{"formula": "orthorhombic Ti2Cr", "sg": "Cmcm", "case": "under 8 GPa pressure", "xc": "DFT-r2SCAN", "lattice parameter a [angstrom]": 3.024, "b lattice parameter [angstrom]": 12.57, "c-axis length [angstrom]": 4.510, "density ρ [g/cm^3]": 5.724, "average nearest-neighbor distance [angstrom]": 2.422, "minimum first-shell distance around Ti [angstrom]": 2.413}
{"formula": "monoclinic TiRhCu", "sg": "C2/c", "case": "ε_biax = +4.5% in the (010) plane", "xc": "DFT-r2SCAN", "lattice parameter a [angstrom]": 4.936, "b lattice parameter [angstrom]": 7.633, "c-axis length [angstrom]": 5.000, "density ρ [g/cm^3]": 8.105, "average nearest-neighbor distance [angstrom]": 2.507, "minimum first-shell distance around Rh [angstrom]": 2.488}
{"formula": "tetragonal ZrTa3Si4Te4", "sg": "I4mm", "xc": "r2SCAN+D3(BJ)", "lattice parameter a [angstrom]": 5.019, "c-axis length [angstrom]": 20.21, "density ρ [g/cm^3]": 8.198, "average nearest-neighbor distance [angstrom]": 2.680, "minimum first-shell distance around Zr [angstrom]": 2.744, "maximum first-shell bond length around zirconium [angstrom]": 2.869}
{"formula": "rhombohedral RbK2LaI6", "sg": "R3", "xc": "DFT-r2SCAN", "lattice parameter a [angstrom]": 8.796, "c-axis length [angstrom]": 23.08, "density ρ [g/cm^3]": 3.427, "average nearest-neighbor distance [angstrom]": 3.297}
{"formula": "trigonal MgCa2F6", "sg": "P-31m", "case": "-3% [0001] uniaxial strain", "xc": "DFT-r2SCAN", "lattice parameter a [angstrom]": 5.673, "c-axis length [angstrom]": 4.273, "density ρ [g/cm^3]": 3.046, "average nearest-neighbor distance [angstrom]": 2.081, "minimum first-shell distance around F [angstrom]": 2.031, "maximum first-shell bond length around fluorine [angstrom]": 2.253}
{"formula": "tetragonal InGa2Sb3", "sg": "I-4m2", "xc": "DFT-r2SCAN", "lattice parameter a [angstrom]": 4.429, "c-axis length [angstrom]": 18.90, "density ρ [g/cm^3]": 5.549, "average nearest-neighbor distance [angstrom]": 2.696}
{"formula": "Bi2OS2", "sg": "P4/nmm", "case": "-1.5% biaxial strain in the (110) plane", "xc": "HSE06+D3", "lattice parameter a [angstrom]": 3.908, "c-axis length [angstrom]": 13.76, "density ρ [g/cm^3]": 7.872, "average nearest-neighbor distance [angstrom]": 2.471, "minimum first-shell distance around S [angstrom]": 2.480, "maximum first-shell bond length around sulfur [angstrom]": 2.812, "expt.": "unstrained Bi2OS2 (P4/nmm): a = 3.961, c = 13.808 Å (powder XRD)"}
{"formula": "tetragonal HfTiSi", "sg": "P4/nmm", "xc": "DFT-r2SCAN", "lattice parameter a [angstrom]": 3.760, "c-axis length [angstrom]": 7.261, "density ρ [g/cm^3]": 8.232, "average nearest-neighbor distance [angstrom]": 2.692}
{"formula": "trigonal Pb2SnS2Te", "sg": "P-3m1", "case": "under 6 GPa pressure", "xc": "DFT-r2SCAN", "lattice parameter a [angstrom]": 4.189, "c-axis length [angstrom]": 10.20, "density ρ [g/cm^3]": 7.763, "average nearest-neighbor distance [angstrom]": 2.915, "minimum first-shell distance around Sn [angstrom]": 2.849, "maximum first-shell bond length around tin [angstrom]": 2.849}
{"formula": "GaAsSiSe", "sg": "P3m1", "xc": "r2SCAN+D3(BJ)", "lattice parameter a [angstrom]": 3.716, "c-axis length [angstrom]": 7.921, "density ρ [g/cm^3]": 4.413, "average nearest-neighbor distance [angstrom]": 2.397}
{"formula": "Sr5TeSe4", "sg": "I4/mmm", "case": "at 1 GPa", "xc": "DFT-HSE06", "lattice parameter a [angstrom]": 4.470, "c-axis length [angstrom]": 31.52, "density ρ [g/cm^3]": 4.648, "average nearest-neighbor distance [angstrom]": 3.104, "⟨d_NN⟩ (Te site, 6-fold coordination) [angstrom]": 3.198}
{"formula": "monoclinic Ta6O", "sg": "C2/m", "case": "under 5 GPa pressure", "xc": "DFT-r2SCAN", "lattice parameter a [angstrom]": 4.845, "b lattice parameter [angstrom]": 9.568, "c-axis length [angstrom]": 4.838, "density ρ [g/cm^3]": 16.40, "average nearest-neighbor distance [angstrom]": 2.159, "minimum first-shell distance around O [angstrom]": 2.046}
{"formula": "rock-salt YSb", "sg": "Fm-3m", "xc": "DFT-r2SCAN", "lattice parameter a [angstrom]": 6.209, "density ρ [g/cm^3]": 5.845, "average nearest-neighbor distance [angstrom]": 3.105, "avg. distance from Sb to its 6 NNs [angstrom]": 3.105, "expt.": "a = 6.165 Å (diffraction), density 5.97 g/cm³ (298 K)"}
{"formula": "cubic ScNiSn", "sg": "F-43m", "xc": "DFT-r2SCAN", "lattice parameter a [angstrom]": 6.133, "density ρ [g/cm^3]": 6.403, "average nearest-neighbor distance [angstrom]": 2.656}
{"formula": "rhombohedral InAlPSb", "sg": "R3m", "case": "ε_biax = -2.4% in the (0001) plane", "xc": "DFT-r2SCAN", "lattice parameter a [angstrom]": 4.127, "c-axis length [angstrom]": 21.44, "density ρ [g/cm^3]": 4.640, "average nearest-neighbor distance [angstrom]": 2.537, "minimum first-shell distance around Al [angstrom]": 2.473, "maximum first-shell bond length around aluminum [angstrom]": 2.651}
{"formula": "tetragonal Ti2ZrVGe2", "sg": "P-4m2", "xc": "DFT-r2SCAN", "lattice parameter a [angstrom]": 3.723, "c-axis length [angstrom]": 7.264, "density ρ [g/cm^3]": 6.318, "average nearest-neighbor distance [angstrom]": 2.623}
{"formula": "In2Ge2O7", "sg": "Fd-3m", "xc": "DFT-r2SCAN", "lattice parameter a [angstrom]": 9.738, "density ρ [g/cm^3]": 7.004, "average nearest-neighbor distance [angstrom]": 1.945}
{"formula": "SrScPt2Zn", "sg": "I-4m2", "xc": "DFT-r2SCAN", "lattice parameter a [angstrom]": 4.211, "c-axis length [angstrom]": 11.95, "density ρ [g/cm^3]": 9.216, "average nearest-neighbor distance [angstrom]": 2.787}
{"formula": "orthorhombic Sr2NiSi3", "sg": "Pmm2", "xc": "DFT-r2SCAN", "lattice parameter a [angstrom]": 3.947, "b lattice parameter [angstrom]": 4.717, "c-axis length [angstrom]": 7.143, "density ρ [g/cm^3]": 3.973, "average nearest-neighbor distance [angstrom]": 2.623}
{"formula": "tetragonal Ag2ZnSnS4", "sg": "I-42m", "case": "ε_biax = +1% in the (001) plane", "xc": "DFT-HSE06", "lattice parameter a [angstrom]": 5.570, "c-axis length [angstrom]": 12.07, "density ρ [g/cm^3]": 4.682, "average nearest-neighbor distance [angstrom]": 2.433, "minimum first-shell distance around Ag [angstrom]": 2.565, "maximum first-shell bond length around silver [angstrom]": 2.565, "expt.": "unstrained Ag2ZnSnS4 (pirquitasite, I-4): density 4.822 g/cm³ (X-ray density, natural mineral); unstrained Ag2ZnSnS4 (pirquitasite, stannite type, I-42m): a = 5.786, c = 10.829 Å"}
{"formula": "triclinic Mg6SO3Se2", "sg": "P1", "case": "under 6 GPa pressure", "xc": "DFT-r2SCAN", "lattice parameter a [angstrom]": 5.308, "b lattice parameter [angstrom]": 5.379, "c-axis length [angstrom]": 6.830, "density ρ [g/cm^3]": 3.588, "average nearest-neighbor distance [angstrom]": 2.102, "minimum first-shell distance around S [angstrom]": 2.348}
{"formula": "rhombohedral CsPbBr3", "sg": "R-3c", "case": "ε_biax = -3% in the (0001) plane", "xc": "DFT-HSE06", "lattice parameter a [angstrom]": 8.202, "c-axis length [angstrom]": 21.02, "density ρ [g/cm^3]": 4.716, "average nearest-neighbor distance [angstrom]": 3.113, "minimum first-shell distance around Pb [angstrom]": 2.982, "maximum first-shell bond length around lead [angstrom]": 2.982, "expt.": "unstrained CsPbBr3 (orthorhombic, Pnma): density 4.87 g/cm³ (300 K)"}
{"formula": "rhombohedral BaPtF", "sg": "R-3m", "xc": "DFT-r2SCAN", "lattice parameter a [angstrom]": 4.381, "c-axis length [angstrom]": 25.03, "density ρ [g/cm^3]": 8.418, "average nearest-neighbor distance [angstrom]": 2.634}
{"formula": "LiCaCoH6", "sg": "F-43m", "xc": "DFT-r2SCAN", "lattice parameter a [angstrom]": 6.750, "density ρ [g/cm^3]": 2.418, "average nearest-neighbor distance [angstrom]": 1.718}
{"formula": "hexagonal CaAu3Al2", "sg": "P6/mmm", "xc": "DFT-r2SCAN", "lattice parameter a [angstrom]": 5.725, "c-axis length [angstrom]": 4.107, "density ρ [g/cm^3]": 9.755, "average nearest-neighbor distance [angstrom]": 2.748, "avg. distance from Au to its 8 NNs [angstrom]": 2.749}
{"formula": "rhombohedral RbLi2YCl6", "sg": "R-3", "case": "under 6 GPa pressure", "xc": "DFT-r2SCAN", "lattice parameter a [angstrom]": 6.210, "c-axis length [angstrom]": 21.12, "density ρ [g/cm^3]": 2.832, "average nearest-neighbor distance [angstrom]": 2.490, "minimum first-shell distance around Rb [angstrom]": 2.982, "maximum first-shell bond length around rubidium [angstrom]": 2.982}
{"formula": "wurtzite BeS", "case": "ε_biax = +1% in the (0001) plane", "xc": "DFT-r2SCAN", "lattice parameter a [angstrom]": 3.471, "c-axis length [angstrom]": 5.648, "density ρ [g/cm^3]": 2.314, "average nearest-neighbor distance [angstrom]": 2.119, "minimum first-shell distance around Be [angstrom]": 2.119, "maximum first-shell bond length around beryllium [angstrom]": 2.124, "expt.": "unstrained BeS (ZnS type, F-43m): density 2.36 g/cm³"}
{"formula": "hexagonal Zr2S", "sg": "P6_3/mmc", "case": "+0.75% [0001] uniaxial strain", "xc": "DFT-r2SCAN", "lattice parameter a [angstrom]": 3.439, "c-axis length [angstrom]": 12.01, "density ρ [g/cm^3]": 5.790, "average nearest-neighbor distance [angstrom]": 2.659, "minimum first-shell distance around Zr [angstrom]": 2.659, "maximum first-shell bond length around zirconium [angstrom]": 2.659}
{"formula": "WMo3Se8", "sg": "P-6m2", "case": "-0.75% uniaxial strain along [11-20]", "xc": "r2SCAN+D3(BJ)", "lattice parameter a [angstrom]": 3.298, "c-axis length [angstrom]": 26.09, "density ρ [g/cm^3]": 7.490, "average nearest-neighbor distance [angstrom]": 2.522, "minimum first-shell distance around Mo [angstrom]": 2.520, "maximum first-shell bond length around molybdenum [angstrom]": 2.527}
{"formula": "YTlSe2", "sg": "P63/mmc", "case": "-1% biaxial strain in the (0001) plane", "xc": "DFT-r2SCAN", "lattice parameter a [angstrom]": 4.118, "c-axis length [angstrom]": 15.67, "density ρ [g/cm^3]": 6.514, "average nearest-neighbor distance [angstrom]": 2.980, "minimum first-shell distance around Y [angstrom]": 2.868, "maximum first-shell bond length around yttrium [angstrom]": 2.868, "expt.": "unstrained YTlSe2 (monoclinic): density 6.34 g/cm³ (X-ray)"}
{"formula": "trigonal CdHg2SeTe2", "sg": "P3m1", "xc": "DFT-r2SCAN", "lattice parameter a [angstrom]": 4.558, "c-axis length [angstrom]": 11.14, "density ρ [g/cm^3]": 7.023, "average nearest-neighbor distance [angstrom]": 2.756}
{"formula": "orthorhombic MgCdSSe", "sg": "Pmm2", "xc": "DFT-r2SCAN", "lattice parameter a [angstrom]": 4.173, "b lattice parameter [angstrom]": 4.193, "c-axis length [angstrom]": 5.868, "density ρ [g/cm^3]": 4.007, "average nearest-neighbor distance [angstrom]": 2.512, "minimum first-shell distance around Mg [angstrom]": 2.464}